DFT results

Crystal, Symmetry, System, Theory, Vacuum work function [eV], observed
HfV2B6, P6/mmm, "(10-10) surface, 9.1 Å film", PBEsol, 5.38, -
FePt2(11-20), P63/mmc, 8.6 Å thin film, HSE06, 5.06, -
BaAuSn(100), Imm2, 9.9 Å thin film, r2SCAN, 2.97, -
Ta4Ir5Zn, P4/mmm, "(110) surface, 8.1 Å film", optPBE-vdW, 4.71, -
1T-TiTe2, -, "two-dimensional (2D) nanosheet, thickness of 3 layers", LDA, 5.12, "TiTe2 (1T-CdI2 type, P-3m1): work function = 5.5 eV ((001) face, very-low-energy electron diffraction)"
NbPtGe(11-20), P-6m2, 8.6 Å thin film, r2SCAN, 4.69, -
Cu3In(0001), P63/mmc, 6.4 Å thin film, MS-PBEl, 4.43, -
Rh2Co5Ni(11-20), R3m, 3.8 Å thin film, r2SCAN, 4.38, -